Computed values

Experiment gives SiO2 (amorphous) an electron affinity of 0.9 eV (298 K). MS2 gives the (100) face of α-cristobalite silica (7.4 Å slab) an electron affinity (EA) of 1.97 eV.
In the lab, MgZn3O4 (alloy, P63mc) shows a band gap of 3.83 eV (film, optical absorption). hybrid DFT (HSE06) gives cadmium replacing magnesium (Cd_{Mg}) in MgZn3O4 in #156 (1 out of 4) a calculated largest gap near EF of 2.712 eV and a calculated gap between the highest occupied and lowest unoccupied levels of 2.712 eV.
DFT (PBE) gives the (110) surface of Ti4CN3 in P4/mmm (10.7 Å film) a surface energy γ of 1.34 J/m².
PBE+D3(BJ) gives 2H-cadmium iodide in #164 a directionally averaged hole effective mass (harmonic mean) of 0.675 m0.
DFT (PBE) gives a (111) film of PtNi3 (thickness ≈ 8 Å, Fe substituted for the outermost Pt) a density of states within about 0.2 eV of the Fermi energy of 1.359 states/eV per atom, a spin polarisation near the Fermi level of -75.32 % and a maximum local spin moment of 3.075 μB.
PBE+D3(BJ) gives arsenic replacing selenium (As_{Se}) (site 3 of 3) in In2Ga2Se3Te in #156 (1 out of 12) (remark: doubtful) a ΔE_sub of 1.42 eV.
AM05 predicts that the (100) face of FeCoPd in #107 (4.2 Å slab) has a net spin moment of 1.75 Bohr magnetons per atom.
DFT (r2SCAN) gives silicon replacing iridium (Si_{Ir}) in iridium oxide (IrO2) in #136 (1 out of 8) a lattice parameter a of 4.480 angstrom, a unit-cell parameter c of 3.112 angstrom, an average bond length at the dopant site (6 nearest neighbors) of 1.826 angstrom and a relative change in volume per atom of -3.223 %.